With PBEsol, we obtain for a (100) film of In3PAsSb (about 9 Å thick ({100} on the underlying tetragonal axes), with Bi for the outermost As) a CBM depth below vacuum of 4.06 eV.
With LDA, we obtain for the (100) monoclinic Ge2 Si1 surface [C2/m, no. 12] (11.9 Å film, hydrogen-capped) a CBM depth below vacuum of 3.36 eV.
With PBE, we obtain for the (10-10) wurtzite gallium(III) nitride surface [P63mc, no. 186] (8.4 Å film) a CBM depth below vacuum of 4.17 eV. As measured, it has an electron affinity of 4.06 eV ((10-10) face, scanning tunnelling spectroscopy in vacuum).
With SCAN, we obtain for the (11-20) surface of Mg2CdZnO4 [P3m1] (6.7 Å film) a CBM depth below vacuum of 4.02 eV.
Calculations on a freestanding sheet of orthorhombic ordered W0.5Mo0.5O3 [Amm2, no. 38] (2 layers) with r²SCAN (remark: doubtful) yield a CBM depth below vacuum of 8.02 eV.
With PBE0@PBE, we obtain for a freestanding sheet of triclinic I1 O3 [P-1, no. 2] (1 layer) a CBM depth below vacuum of 5.48 eV.
With PBEsol, we obtain for the (11-20) surface of Al2AsSb [R3m] (10.6 Å film) a CBM depth below vacuum of 4.35 eV.
Calculations on the (001) surface of AlPO4 [P21] (9.0 Å film) with PBE0@PBE yield a CBM depth below vacuum of 3.11 eV.